| Compound | Symmetry | System | Functional | Remark | Volume [Å³/atom] | measured |
|---|---|---|---|---|---|---|
| CrAlF6 | P4/mmm | P4/mmm order with 67% unlike pairs | SevenNet-0 (machine-learned potential) | - | 13.3 | - |
| LaZnSi2 | P21/m | - | SevenNet-0 (machine-learned potential) | - | 19.9 | - |
| TiTaIrNi5 | No. 25 | - | PET-OMat-S (machine-learned potential) | - | 12.6 | - |
| BaCa2Sn | No. 63 | +1.6% biaxial strain in the (001) plane | r2SCAN | - | 40.4 | - |
| Cu3AsTe4 | Pmn21 | +0.75% biaxial strain in the (001) plane | PBEsol | - | 26.1 | - |
| B2AsN | No. 160 | - | PBEsol | - | 9.6 | - |
| Al7Mn3 | P3m1 | - | PET-OMat-S (machine-learned potential) | - | 14.7 | - |
| Ni3Pt4Cu | P4/mmm | at 2.5 GPa | HSE06 | doubtful | 13.4 | - |
| CoPtPdNi5 | No. 123 | - | SevenNet-l3i5 (machine-learned potential) | - | 12.2 | - |
| CdMgZn3O5 | P1 | -2.4% uniaxial strain along [010] | r2SCAN | - | 12.6 | - |
| Ca2HgSn | No. 225 | - | PBEsol | - | 26.9 | - |
| monoclinic WO3 | No. 14 | - | r2SCAN | - | 13.6 | volume 13.24 Å³/atom (diffraction) |
| Cr3Si-type V3Ge | - | - | r²SCAN+D3(BJ)-ATM | - | 13.1 | volume 13.48 Å³/atom (diffraction) |
| Ru2CoAgAl6 | Amm2 | at 10 GPa | PET-OMAD-S (machine-learned potential) | - | 12.9 | - |
| ordered LaZn0.25Cd0.5Hg0.25Si | No. 5 | at 4.5 GPa | r2SCAN | - | 23.2 | - |
| Y2Ru6Al3B | P-6m2 | - | HSE06 | doubtful: it relaxed to a cell whose proportions differ from the given one's by over 8% | 15.8 | - |